Calculated properties

Compound  Symmetry  System  Theory  Remark  Result  observed
Fe4Sb2TeSe  P-6m2, hexagonal  2:2 superlattice  DFT (PBEsol)  -  density of electronic states g(E) within roughly 0.4 eV on either side of the Fermi level 0.954 states/eV per atom; near-E_F spin polarization -29.70 %; max. atomic spin moment m_s 1.522 Bohr magnetons  -
B2S2Te  -  two-dimensional crystal, bilayer, one layer rotated by 180°, S directly above S  PBE+D3(BJ)  -  density of electronic states g(E) within roughly 0.2 eV on either side of the Fermi level 0.290 states/eV per atom; interlayer binding energy E_b of the two sheets 0.310 J/m2  -
HfTiSi2  P21/c  2 + 2 superlattice  rev-vdW-DF2  -  calculated VBM–CBM gap 0.00 eV  -
Hg2MgZnSe2Te2  Pmm2  2 + 2 superlattice  DFT (PBE)  -  calculated density 6.053 g/cm³; mean nearest-neighbour distance 2.661 Å; a-axis length 4.434 Å; lattice constant b 4.463 Å; c-axis lattice parameter 25.07 Å; average distance from Zn to its 4 nearest neighbors 2.619 Å  -
VCrMo2N4  P-3m1, trigonal  1:1 superlattice  MACE-MPA-0 (machine-learned potential)  -  Voigt–Reuss–Hill shear modulus 175.0 GPa; isotropic Young's modulus in the Voigt–Reuss–Hill (VRH) scheme 455.8 GPa; elastic constant C11 589.7 GPa; elastic constant C12 256.9 GPa; elastic constant C13 269.0 GPa; elastic constant C33 702.9 GPa  -
CdCl2  -  two-dimensional crystal, two monolayers in the same orientation, chlorine above cadmium  PBE+D3(BJ)  -  interlayer binding energy E_b of the two sheets 0.181 J/m2  -
VS2  I-42d, tetragonal  -  DFT (PBE)  -  calculated density 2.522 g/cm³; mean nearest-neighbour distance 2.214 Å; a-axis length 5.525 Å; c-axis lattice parameter 9.926 Å; average distance from V to its 4 nearest neighbors 2.214 Å  -
Au3CuSb4  P2/m, monoclinic  -  DFT (PBE)  -  density of electronic states g(E) within roughly 0.4 eV on either side of the Fermi level 0.441 states/eV per atom  -
TiVCrN3  P-3m1, trigonal  -  r2SCAN meta-GGA  -  density of electronic states g(E) within roughly 0.4 eV on either side of the Fermi level 0.549 states/eV per atom; near-E_F spin polarization 36.11 %; max. atomic spin moment m_s 2.369 Bohr magnetons  -
SnGe3S2TeSe  Pm  2 + 2 superlattice  r2SCAN+rVV10  doubtful: it includes the strain energy of another functional's geometry  E_f -0.25 eV per atom  -
Mg3Zn3S4Se2  R3  2 + 2 superlattice  PET-MAD-S 1.6 (machine-learned potential)  -  E_f -1.27 eV per atom  -
NbOS  -  two-dimensional crystal, bilayer, 180° twist, O above a hollow site  r2SCAN meta-GGA  -  calculated VBM–CBM gap 0.00 eV  -
Fe2MnCoPd2Ni2  Pmmm, orthorhombic  1:1 superlattice  MACE-MPA-0 (machine-learned potential)  -  volume 12.8 Å^3/atom  -
HgGeSe2  -  two-dimensional crystal, 2L, parallel orientation, Se eclipsing Se  rev-vdW-DF2  doubtful  ionization potential 5.62 eV  -
PtSe2  -  two-dimensional crystal, 2L, θ = 180°, Se aligned over a deeper Se atom  PBE+D3(BJ)  -  interlayer binding energy E_b of the two sheets 0.514 J/m2  -
ordered Al0.5Ga0.5As  P3m1, trigonal  3:3 superlattice  DFT (PBEsol)  -  calculated VBM–CBM gap 0.82 eV  -
Ru2ZnGe  P4/mmm, tetragonal  -  PET-OMat-S (machine-learned potential)  -  E_f -0.09 eV per atom  -
BaSrCd4As4  P-3m1, trigonal  2:2 superlattice  DFT-LDA  doubtful: the gap is so narrow that the bands may be crossed or inverted  calculated VBM–CBM gap 0.06 eV  -
CuI  -  two-dimensional crystal, two monolayers in the same orientation, iodine above copper  PET-MAD-S 1.6+D3(BJ) (machine-learned potential)  -  interlayer binding energy E_b of the two sheets 0.294 J/m2  -
Zn3SSe2  I-4m2, tetragonal  -  DFT (PBEsol)  -  hole effective mass (harmonic mean over directions) 0.272 m0  -
ordered CdSe0.5Te0.5  P3m1, trigonal  -  DFT (PBE)  -  volume 33.0 Å^3/atom  -
PbFCl-type BaFBr  -  -  DFT (PBE)  -  average electronic part of the relative permittivity 3.204; mean long-wavelength refractive index 1.790; birefringence Δn (n_e − n_o) -0.025  refractive index = 1.738 (powder, at 589 nm, in the basal plane, grain immersion in white light)
Nb6InPt  P-4m2, tetragonal  2:2 superlattice  SevenNet-l3i5 (machine-learned potential)  -  volume 18.2 Å^3/atom  -
MnFeCoNi2  Pm, monoclinic  1:1 superlattice  RPBE  doubtful: it includes the strain energy of another functional's geometry  E_f 0.03 eV per atom  -
La2ScAlO6  P4/mmm, tetragonal  1:1 superlattice  DFT (PBE)  -  effective mass of electrons 0.66 m0  -
HfTiCN  P3m1, trigonal  -  PET-OMat-S (machine-learned potential)  -  elastic constant C44 92.54 GPa; highest Γ-point phonon frequency of the simulation cell 708.2 cm^-1; ν_H 0.273; polycrystalline longitudinal sound velocity 6.596 km/s; transverse elastic wave velocity in the polycrystal 3.687 km/s; Θ_D (elastic) 547.9 K  HfTiCN (alloy, Fm-3m): Poisson's ratio = 0.21 (sound velocity)
LaCeCl6  P-6, hexagonal  -  DFT (PBEsol)  doubtful  calculated VBM–CBM gap 0.00 eV  -
Al2Ga2P3As  Pm, monoclinic  2:2 superlattice  DFT (PBE)  -  E_f -0.49 eV per atom  -
NiClBr  -  two-dimensional crystal, bilayer, one layer rotated by 180°, Cl directly above Cl  MS2  -  max. atomic spin moment m_s 1.587 Bohr magnetons  -
GeC  P-6m2  -  DFT-LDA  -  volume 14.9 Å^3/atom  -
Mn2NiCuSb2  P-4m2, tetragonal  -  DFT (PBEsol)  -  E_f -0.02 eV per atom  -
CsRbCu2S4  Amm2, orthorhombic  3:3 superlattice  PET-OMAD-S (machine-learned potential)  -  E_f -0.57 eV per atom  -